Simulation summary

At the MACE-MPA-0 (machine-learned potential) level, tetragonal Sr2NbSnO6 in P4/m, #83 shows a bulk modulus of 125 GPa.

According to DFT-PBE, cubic ordered Sn0.625Si0.375 in P-43m, #215 has a bulk modulus of 49 GPa.

At the DFT-PBEsol level, orthorhombic CaCl2 in Pnnm, #58 shows a bulk modulus of 21 GPa.

According to GFN1-xTB (tight binding), orthorhombic In3PAs2 in Imm2, #44 has a bulk modulus of 57 GPa.

At the PET-OMat-S (machine-learned potential) level, tetragonal ordered GaP0.2As0.8 in I-4, #82 shows a bulk modulus of 63 GPa.

At the DFT-PBEsol level, AgSbS2 in R3m shows a bulk modulus of 65 GPa.

According to MACE-MPA-0 (machine-learned potential), tetragonal Ga2NP in P-4m2, #115 has a bulk modulus of 80 GPa.

According to Stillinger-Weber (force field), tetragonal Zn3STe2 in I-4m2, #119 has a bulk modulus of 77 GPa.

At the DFT (LDA) level, monoclinic ordered Cd0.5Hg0.5I2 in C2/m, #12 shows a bulk modulus of 24 GPa.

According to DFT-PBEsol, trigonal TiSiO4 in P-3m1, #164 has a bulk modulus of 115 GPa.

At the PET-OMat-S (machine-learned potential) level, Pd2Co6GeSi7 in Pm shows a bulk modulus of 172 GPa.

At the MACE-MPA-0 (machine-learned potential) level, CuZn7O8 in Amm2 shows a bulk modulus of 125 GPa.

According to DFT-PBE, L12 TaRh3 in Pm-3m, #221 has a bulk modulus of 264 GPa.

At the DFT-PBE level, Ge4SSeTe2 in P2/m shows a bulk modulus of 54 GPa.

At the RPBE level, Ni in Fm-3m shows a bulk modulus of 180 GPa. When it is measured, the bulk modulus is 187.6 GPa (0 K).

According to MACE-MPA-0 (machine-learned potential), trigonal AuCu5I6 in P3m1, #156 has a bulk modulus of 38 GPa.